Calculated properties

strontium gallate (SrGa2O4) (P2_1/m)
functional: HSE
computed smallest direct gap: 4.97 eV
computed E_gap with SO coupling: 4.97 eV
observed: SrGa2O4 (phase not stated): optical gap 4.7 eV (optical absorption)

V5S8 (C2/m)
functional: r2SCAN+rVV10
bulk modulus B0: 75 GPa

K1 Na8 Tl4 (I4/mmm)
functional: the Boltzmann equation for a metal (on r2SCAN's electron-phonon coupling, with PBEsol's spin-orbit correction)
electron mean free path λ at 300 K (r2SCAN, with any SOC correction): 5.9 nm
phonon-limited electrical resistivity at 300 K (r2SCAN, including any spin-orbit correction): 44.78 μΩ·cm
r2SCAN resistivity of a square wire of width 8 nm at 300 K, including any spin-orbit correction: 40.1 μΩ·cm
Drude relaxation time at 300 K (r2SCAN, with any spin-orbit correction): 7.4 fs
ratio of worst-direction to best-direction resistivity in r2SCAN, after any SOC correction: 2.35
minimum over directions of the phonon-limited resistivity ρ at 300 K (r2SCAN, with SOC correction if any): 27.65 μΩ·cm

Ge2 Ir1 Y1 (Immm)
functional: Meep, on r2SCAN
contrast for dense lines and spaces on the mask: 94.5 %
mask ΔBF between two pitches: 6.3 nm

ordered In0.75Ga0.25P (P-43m)
functional: r²SCAN
crystal density: 4.60 g/cm3
decomposition energy (negative if stable): 19 meV atom⁻¹
E_coh: 3.35 eV per atom

BaTiOF4 (Pca21)
functional: HSE
heat of formation: -3.73 eV per atom

fluorite CdF2 (Fm-3m), (110) surface
functional: r²SCAN
surface energy per unit area: 0.62 J/m^2

Ag2 Mg1 Si1 Te4 (I-4), temperature: 600, carriers: electrons, doping: 19
functional: AMSET, without screening, in r2SCAN with spin-orbit coupling
electron mobility at 600 K (AMSET): 64 cm²/Vs
AMSET-predicted Seebeck coefficient α at 600 K for 10¹⁹ cm⁻³ electron doping: -300 μV/K

Ir1 O6 Sr2 Y1 (P2_1/c)
functional: r²SCAN
magnetic moment: 0.20 μ_B/atom

Ge1 Si2 Te6 (C2/c)
functional: strained cells' levels (r2SCAN, without spin-orbit coupling)
deformation potential E_def of the valence band: 2.4 eV

cubic antiperovskite Ba3SnO
functional: r2SCAN+rVV10
heat of formation: -1.67 eV per atom

BaCu2GeSe4 (P3121)
functional: perturbation theory (r2SCAN)
high-frequency dielectric constant ε∞ used in the AMSET calculation: 8.8

Hf1 Te1 (P4/nmm)
functional: Meep, on r2SCAN
wire-grid polarisation extinction ratio for 365 nm light: 25.8 dB
transmittance of the wire-grid polariser at a wavelength of 365 nm: 66 %

Ca3 Nb2 O8 (R-3m), (11-23)-oriented surface
functional: r²SCAN
remark: perhaps lowered by a distortion
surface energy per unit area: 0.73 J/m^2

monoclinic dysprosium oxide
functional: r2SCAN0
remark: 4f levels left out
computed bandgap: 6.68 eV
observed: Dy2O3 (Ia-3): band gap 4.9 eV (optical edge)

Cu1 Sn2 Sr1 (Cmcm)
functional: r²SCAN
magnetic moment: 0.00 μ_B/atom